Calculations on Ba2CaBi2 in P-3m1 with PBEsol+D3(BJ) yield a Debye temperature from elastic constants of 129.6 K.

With r2SCAN, we obtain for Zn6S5O in Pm a volume of 18.1 Å³/atom.

With PBEsol+U+SOC, we obtain for GdRhH6 in R-3m a total magnetic moment per atom of 0.87 Bohr magnetons per atom.

Calculations on AuCu3Zn4 in P4/mmm with r2SCAN yield a lowest zone-center optical phonon frequency (negative if imaginary) of 78.23 1/cm.

With PBEsol, we obtain for HfMoN in P4/nmm a formation energy per atom of -1.26 eV per atom.

With r2SCAN, we obtain for thortveitite-type Sc2Si2O7 (under biaxial strain of +3% in the (100) plane, other dimensions fixed) an elastic strain energy of 23.38 meV per atom and a mean biaxial stress (tension positive) of 10.30 GPa.

Calculations on ordered Rb2S0.5Se0.5 in P4/mmm with HSE03+SOC (remark: doubtful) yield a directionally averaged hole effective mass (harmonic mean) of 2.782 m0.

As measured, unstrained Ni2SiO4 (Fd-3m) has a volume of 9.30 Å³/atom (293 K, diffraction). With HSE06, we obtain for Ni2SiO4 in Fd-3m (ε_biax = +3% in the (111) plane) a volume of 9.6 Å³/atom.

Calculations on BaCaSbBr in R-3m with PET-OMat-S (machine-learned potential) yield a volume of 39.5 Å³/atom.

Calculations on ZrV4W in F-43m with HSE06 yield a formation energy per atom of 0.00 eV per atom.

With optPBE-vdW, we obtain for ordered In0.4Sc0.6N in R3m a calculated E_gap of 1.42 eV.

Calculations on BaYAgS2Se in Cmcm with TASK yield a calculated E_gap of 2.61 eV.

Calculations on K2PbSe2O8 in R-3m with LDA yield a volume of 14.4 Å³/atom.

With r2SCAN, we obtain for BaAuAgSnGe in C2 (remark: doubtful: the cell and its end members may not have kept one structure) an energy relative to the composition-weighted average of BaAuAgGe2 and BaAuAgSn2 in their I-4m2 forms of 8.377 meV per atom.

Calculations on Pb2CdSTe2 in P-3m1 with r2SCAN0 yield a calculated E_gap of 1.49 eV.

With MACE-MPA-0 (machine-learned potential), we obtain for V2Cr3 in I4/mmm a volume of 12.4 Å³/atom.